Computed values

We ran HISS on 312 MAX phase Ti$_{3}$C$_{2}$Sn and found that its mean atomic volume is 13 Å³ per atom. When hexagonal Sc$_{2}$TeS in P6$_{3}$/mmc, no. 194 is calculated with HSE, the mean atomic volume is 21 Å³ per atom. We ran r2SCAN+SOC on hexagonal AgCu$_{5}$ in P$\bar{6}$2m, no. 189 and found that its mean atomic volume is 12 Å³ per atom. We ran BEEF-vdW on trigonal SrCaZn$_{2}$Sn$_{2}$ in P3m1, no. 156 and found that its mean atomic volume is 27 Å³ per atom. When rhombohedral TlScF$_{6}$ in R$\bar{3}$, no. 148 ([0001] axis strained uniaxially by +2.4%) is calculated with TM, the mean atomic volume is 14 Å³ per atom. When Zr4PdHg in P4/mmm is calculated with LDA, the mean atomic volume is 20 Å³ per atom. When rhombohedral Pb$_{2}$STe in R$\bar{3}$m, no. 166 (2 GPa) is calculated with LDA, the mean atomic volume is 28 Å³ per atom. We ran r²SCAN on tetragonal SrCo$_{2}$Sn$_{2}$ in I4/mmm, no. 139 and found that its mean atomic volume is 21 Å³ per atom. When rhombohedral Y$_{3}$GaAlSb$_{5}$ in R3m, no. 160 is calculated with r²SCAN, the mean atomic volume is 36 Å³ per atom. We ran MACE-MPA-0+D3(BJ) (machine-learned potential) on orthorhombic Sb$_{2}$SiO$_{5}$ in Cmc2$_{1}$, no. 36 and found that its mean atomic volume is 14 Å³ per atom. We ran GGA-PBEsol on Pt5Al in Cmmm and found that its mean atomic volume is 15 Å³ per atom. We ran HSE06+D3 on CuAu-ordered CuAlSe$_{2}$ in P$\bar{4}$m2, no. 115 ([110] axis strained uniaxially by +0.8%) and found that its mean atomic volume is 22 Å³ per atom. In experiments on unstrained CuAlSe2 (I-42d), the volume is 21.54 Å³/atom (diffraction).